With HSE06, we obtain for the orthorhombic Ag1 F3 (100) surface (space group Pnma, orthorhombic) (slab thickness = 8.6 Å) an ionization potential of 9.48 eV.
With r2SCAN, we obtain for a thin (101̄0)-oriented layer of P1 Se2 Y3 (approximately 14 Å thick, {211} in cubic notation, with lanthanum replacing the outermost yttrium) a WF of 2.66 eV.
With r2SCAN, we obtain for orthorhombic Cl4 Cs1 Cu2 Tl1 (space group I222, orthorhombic) a cell volume per atom of 30.7 A^3/atom.
With PBEsol, we obtain for orthorhombic Al1 As2 Ga2 P1 (space group Imm2, orthorhombic) a longitudinal wave speed cL in a polycrystal of 5.534 km/s, a polycrystalline transverse sound velocity of 3.180 km/s and a Debye temperature from elastic constants of 375.9 K.
With LDA, we obtain for the hexagonal K1 O2 Sc1 (112̄0) surface (space group P6₃/mmc, hexagonal) (slab thickness = 8.0 Å) an ionization potential of 3.54 eV.
With optB86b-vdW, we obtain for monoclinic Al2 In3 Te6 Y1 (space group C2/m, monoclinic) (remark: doubtful: it includes the strain energy of another functional's geometry) a ΔHf of -0.51 eV atom⁻¹.
With HSE06, we obtain for trigonal Ba1 Fe1 O8 S2 (space group P3̄, trigonal) a calculated energy of the lowest unoccupied state relative to the highest occupied state of 3.895 eV and a max. atomic spin moment ms of 3.647 Bohr magnetons.
Calculations on the B19 TiAu (100) surface (space group Pmma, orthorhombic) (slab thickness = 9.2 Å) with r2SCAN yield a mean nearest-neighbour (NN) spacing of 2.769 angstrom, a vertical distance between the film's topmost and bottommost nuclei of 6.986 angstrom and a minimum interatomic distance of 2.766 angstrom.
Calculations on tetragonal Au1 Zn1 Zr2 (space group P4/mmm, tetragonal) with r²SCAN+SOC yield an electronic DOS in a window of about ±0.2 eV centered on the Fermi energy of 0.932 states/eV per atom and a ⟨vF⟩ of 3.597 10⁵ m/s.
With HISS, we obtain for YSc6Se7S (space group P-4m2) (middle pair) (remark: doubtful: it includes the strain energy of another functional's geometry) a binding energy Eb of the defect pair (negative for attraction) of 0.509 eV.
Calculations on a 2D form of monoclinic Mo1 S4 Te2 W2 (space group Cm, monoclinic) (2 layers thick) with r²SCAN+rVV10 (remark: doubtful) yield an effective mass of electrons of 0.61 m₀.
With HSE06, we obtain for the neutral oxygen interstitial (Oᵢ) in tetragonal Ta8 Zn1 (space group I4/mmm, tetragonal) (27 atoms per supercell) an electronic DOS in a window of about ±0.4 eV centered on the Fermi energy of 0.664 states/eV per atom.
With r²SCAN+rVV10, we obtain for neutral molybdenum on the nickel site (MoNi) (next to 12 Ni) in cubic Mo1 Ni7 (space group Fm3̄m, cubic) (32-site supercell, μ_Ni at the Ni-rich limit) a formation enthalpy of -1.17 eV.
With AM05, we obtain for monoclinic Ni5 Pd2 Pt2 (space group C2/m, monoclinic) (remark: doubtful: it includes the strain energy of another functional's geometry) a ΔHf of 0.00 eV atom⁻¹.
With PBEsol, we obtain for the monoclinic Fe1 Pd1 Sb4 (001) surface (space group P2₁/c, monoclinic) (slab thickness = 9.6 Å) a mean nearest-neighbour (NN) spacing of 2.536 angstrom, a vertical distance between the film's topmost and bottommost nuclei of 7.486 angstrom and a minimum interatomic distance of 2.442 angstrom.
With r²SCAN+D3(BJ), we obtain for a 2D form of monoclinic Pt1 S5 Se5 Sn4 (space group Cm, monoclinic) (2 layers thick) (remark: doubtful) a CBM depth below vacuum of 5.07 eV.
Calculations on cotunnite-type MnF2 (space group Pnma) with PBEsol (remark: not the ground state) yield a cell volume per atom of 10.9 A^3/atom. As measured, MnF2 (P42/mnm) has a volume of 13.10 Å³/atom (diffraction).
With MACE-MPA-0 (machine-learned potential), we obtain for neutral scandium on the rhodium site (ScRh) in tetragonal Rh2 Sc1 Si1 (space group I4/mmm, tetragonal) (32-atom supercell, elemental reference states) (remark: doubtful: it relaxed to a cell whose proportions differ from the given one's by over 8%) a formation enthalpy of 1.48 eV.
Calculations on gallium replacing boron (GaB) in triclinic B2 Pd13 (space group P1̄, triclinic) (substituted fraction x = 1/4) with r²SCAN+SOC (remark: doubtful: it includes the strain energy of another functional's geometry) yield a substitution energy E_sub of 1.01 eV.
Calculations on iridium replacing cobalt (IrCo) (site 3 of 3) in tetragonal Al4 Co3 Pt1 (space group P4/mmm, tetragonal) (substituted fraction x = 1/12) with HISS yield an electronic DOS in a window of about ±0.4 eV centered on the Fermi energy of 0.206 states/eV per atom.
With HSE06, we obtain for a thin (001)-oriented layer of Pt2 Rh1 (approximately 12 Å thick, with Ni on the outermost Pt sites) a total magnetic moment per atom of 0.92 μB per atom.
With PBEsol, we obtain for Ag substituting for Fe in Ti2MnFePt2Al2 (space group P-4m2) (1 in 4) (remark: doubtful) a substitution energy E_sub of 0.88 eV.
Calculations on the cubic Al2 Cu1 Pd1 (110) surface (space group Fm3̄m, cubic) (slab thickness = 6.4 Å) with r²SCAN+SOC (remark: doubtful: it includes the strain energy of another functional's geometry) yield a specific surface energy of 1.26 J m⁻².
Calculations on tantalum replacing molybdenum (TaMo) (8-fold site) in rhombohedral Cr7 Mo6 (space group R3̄m, rhombohedral) (substituted fraction x = 1/24) with r²SCAN+SOC yield an electronic DOS in a window of about ±0.4 eV centered on the Fermi energy of 1.027 states/eV per atom.
Calculations on zirconium replacing hafnium (ZrHf) in tetragonal Al2 Cu1 Hf1 (space group P4/mmm, tetragonal) (substituted fraction x = 1/8) with optB88-vdW yield an electronic DOS in a window of about ±0.4 eV centered on the Fermi energy of 0.368 states/eV per atom.
With HSE06, we obtain for a neutral platinum vacancy defect (VPt) in tetragonal Fe1 Ir6 Pt1 (space group P4/mmm, tetragonal) (32 atoms per supercell) (remark: doubtful: the cells may be in different spin or electronic states, so their differences needn't come from the stated change) a spin polarization around the Fermi energy of 0.70 % and a cell spin magnetic moment of 18.73 Bohr magnetons.
With HSE06+D3, we obtain for a 2D form of tetragonal At1 Ca1 F1 (space group P4/nmm, tetragonal) (1 layer thick) a calculated smallest direct gap of 4.511 eV.
With LDA, we obtain for Li substituting for Ca in Ca2MgCu3Sn4 (space group C222) (1 in 6) (remark: doubtful: it includes the strain energy of another functional's geometry) a substitution energy E_sub of 1.89 eV.
With PBEsol, we obtain for Sb substituting for Sn in PdAu6Sn (space group P-6m2) (1 in 6) an electronic DOS in a window of about ±0.4 eV centered on the Fermi energy of 0.329 states/eV per atom.
With r2SCAN, we obtain for a neutral germanium vacancy defect (VGe) (site 5 of 6) in triclinic Ge3 Si2 Sn2 (space group P1, triclinic) (42 atoms per supercell) a calculated energy of the lowest unoccupied state relative to the highest occupied state of 0.000 eV.
With PBEsol, we obtain for ruthenium replacing cobalt (RuCo) (site 3 of 4) in rhombohedral Co4 Ir3 (space group R3m, rhombohedral) (25% Ru doping) a lattice constant a of 2.640 angstrom, a c-axis lattice parameter of 43.90 angstrom, a doped-site bond distance d_avg, averaged over the 12 nearest neighbours of 2.630 angstrom and a lattice volume change on a per-atom basis of 2.882 %.
With r2SCAN, we obtain for monoclinic B1 C3 Fe1 Mn3 (space group Pm, monoclinic) a longitudinal wave speed cL in a polycrystal of 7.117 km/s, a polycrystalline transverse sound velocity of 4.070 km/s and a Debye temperature from elastic constants of 653.6 K.